We ran DFT (PBEsol) on YAgCs₂Cl₆ (Fm-3m) (biaxially strained by +1% in the (001) plane) and found that its total (electronic + ionic) dielectric constant is 11.9. We ran DFT-LDA on 3R-WS₂ (at 1.5 GPa) and found that its minimum optical phonon frequency ω_min at the Γ point (imaginary modes negative) is 303.7 cm^-1. When YScInN3 (P3m1) (+1.2% shear strain between [11-20] and [0001]) is calculated with AM05 (remark: doubtful), the reciprocal of the direction-averaged inverse hole effective mass is 0.528 m₀. We ran DFT-LDA on Zn₅CdSeTe₅ (P3m1) and found that its calculated direct band gap is 0.310 eV. We ran DFT (PBEsol) on ZnCdSe₂ (R3m) (biaxially strained by +1.5% in the (0001) plane) and found that its a is 4.196 Å, its cell parameter along the c axis is 20.22 Å, its D_calc is 5.424 g/cm^3, its average nearest-neighbor distance is 2.502 Å, its minimum distance from Zn to its nearest neighbors is 2.437 Å and its distance from zinc to the furthest atom in its first coordination sphere is 2.521 Å. We ran MACE-MPA-0 (machine-learned potential) on SnRbCsI₆ (F-43m) (remark: without LO-TO splitting) and found that its highest Γ-point phonon frequency is 148 cm^-1. We ran DFT-LDA on rutile (TiO₂) and found that its minimum optical phonon frequency ω_min at the Γ point (imaginary modes negative) is 110.4 cm^-1. Measurements on CoAl (B2, Pm-3m) find a formation enthalpy of -108.4 kJ/mol. We ran DFT (r2SCAN) on CoAl (P63/mmc) (spins ferromagnetic) (remark: doubtful) and found that its E_f is -0.20 eV atom⁻¹. When Au₂S (Pn-3m) is calculated with SevenNet-0+D3(BJ) (machine-learned potential) (remark: without LO-TO splitting), the highest Γ-point phonon frequency is 376 cm^-1. We ran DFT (PBE) on NbHfO₄ (P-4m2) and found that its volume per atom is 11.0 Å³ per atom. We ran Stillinger-Weber (force field) on Zn5STe4 (R3m) and found that its volume per atom is 26.5 Å³ per atom. In experiments on unstrained PdZn (P4/mmm), the volume is 14.06 Å³/atom (diffraction). We ran DFT (PBEsol) on L10 PdZn (P4/mmm) (+2% uniaxial strain along [100]) and found that its volume per atom is 13.8 Å³ per atom. We ran PET-OMat-S (machine-learned potential) on ScMgBiSb (P4/nmm) and found that its bulk modulus B0 is 50 GPa. We ran DFT (PBE) on Y4AlGaN6 (Cm) (remark: doubtful) and found that its reciprocal of the direction-averaged inverse hole effective mass is 2.806 m₀. We ran r2SCAN+rVV10 on W₃NbS₃Se₅ (Pm) and found that its electronic DOS in a window of about ±0.4 eV centered on the Fermi energy is 0.231 states/eV per atom. We ran MACE-MPA-0 (machine-learned potential) on GaInSeTe (Cm) (biaxially strained by -0.5% in the (100) plane) and found that its volume per atom is 26.1 Å³ per atom. When Sn₂ZrHfS₈ (C2/m) is calculated with HSE06@PBE, the calculated electronic band gap is 1.18 eV. When GeZrO₃ (I4/m) is calculated with rev-vdW-DF2, the electron band mass is 0.46 m₀. When TaK₂SbO₆ (Fm-3m) (at 9 GPa) is calculated with DFT (PBE), the volume per atom is 12.4 Å³ per atom. We ran DFT (PBE) on BaSrTi2O6 (Pm) and found that its a is 4.039 Å, its b-axis lattice constant is 3.954 Å, its cell parameter along the c axis is 8.063 Å, its D_calc is 5.373 g/cm^3, its average nearest-neighbor distance is 2.056 Å and its angle between the a and c axes of the conventional cell is 90.41 deg. We ran DFT-LDA on double perovskite OsCaBa₂O₆ and found that its electronic DOS in a window of about ±0.2 eV centered on the Fermi energy is 0.646 states/eV per atom, its electron spin polarization in an energy window around EF is 31.98 % and its max. atomic spin moment ms is 0.610 μ_B. We ran DFT-LDA on Cs₃RbBrICl₂ (P4/mmm) (remark: without LO-TO splitting) and found that its highest Γ-point phonon frequency is 127 cm^-1. We ran rev-vdW-DF2 on CdBi2Sb2Te7 (P3m1) and found that its D_calc is 7.051 g/cm^3, its average nearest-neighbor distance is 3.062 Å, its a is 4.381 Å, its cell parameter along the c axis is 23.62 Å and its average nearest-neighbor distance at the 6-coordinate Cd site is 3.035 Å. When GeSi₇ (Cmm2) (at 3 GPa) is calculated with GFN1-xTB (tight binding), the minimum optical phonon frequency ω_min at the Γ point (imaginary modes negative) is 82.02 cm^-1. When ZnMgSSe (P3m1) (at 1.5 GPa) is calculated with PBEsol+U, the calculated direct band gap is 2.175 eV. When Al₂NiCo (P2₁) (-3% uniaxial deformation along [100]) is calculated with EAM (force field), the E_strain is 6.389 meV/atom and the σ_uniaxial (tensile > 0) is -7.262 GPa. We ran DFT (PBEsol) on hcp Cr (remark: doubtful) and found that its energy relative to bcc is 419.9 meV/atom. We ran DFT (PBEsol) on NiFeRuSi₆ (Imm2) and found that its calculated electronic band gap is 0.00 eV. When InNaO2 (R-3m) is measured, the band gap is 3.9 eV (rhombohedral delafossite, powder, diffuse reflectance spectroscopy). We ran DFT (PBEsol) on InNaO₂ (R-3m) and found that its calculated direct band gap is 2.098 eV. We ran DFT (PBE) on Sb₄Bi₃I₃ (C2/m) and found that its electronic DOS in a window of about ±0.2 eV centered on the Fermi energy is 0.618 states/eV per atom. When Y₂MgC₂ (P-6m2) is calculated with DFT (r2SCAN), the volume per atom is 18.4 Å³ per atom. We ran PET-OMat-S+D3(BJ) (machine-learned potential) on ZnCd₂S₃ (C2) (ε_biax = +2% in the (001) plane, all other strains zero) and found that its E_strain is 7.817 meV/atom and its mean in-plane stress σ∥ (positive = tensile) is 2.597 GPa.